DFT results

| compound | symmetry | expt. | method | volume [Å³/atom] |
|---|---|---|---|---|
| CsHgTaTe4 | I-4 | - | r2SCAN | 40.2 |
| TlBH4 | Cmcm, #63 | - | r2SCAN | 12.4 |
| AgReO4 | Imma, #74 | AgReO4 (I41/a): volume = 14.18 Å³/atom (297 K, diffraction) | r2SCAN | 20.2 |
| BiSeBr | Pnma, #62 | - | r2SCAN+rVV10 | 29.8 |
| Li5Sr4Mg11P4 | P4/nmm, #129 | - | r2SCAN | 22.1 |
| Hf2Zr3Ir3H | P63/mcm, #193 | - | r2SCAN | 17.3 |
| W18BeAl2Si3 | Pmmm, #47 | - | r2SCAN | 14.9 |
| Na3BO3 | Cmc21, #36 | Na3BO3 (P21/c): volume = 12.18 Å³/atom (diffraction) | PBEsol | 12.0 |
| Ni11P4 | P1, #1 | - | r2SCAN | 11.1 |
| Cr2Be3B | P63/mmc | - | r2SCAN | 8.2 |
| AlVO4 | Fd-3m | - | r2SCAN | 10.9 |
| RbScW2O8 | P-3m1, #164 | - | r2SCAN | 18.5 |
| Hf2BN | R-3m, #166 | - | r2SCAN | 12.4 |
| CaN2 | I4/mmm | - | r2SCAN | 12.9 |
| KAgCl2 | R-3m, #166 | - | r2SCAN | 25.4 |
| LuAlF6 | P21/c | - | r2SCAN | 14.4 |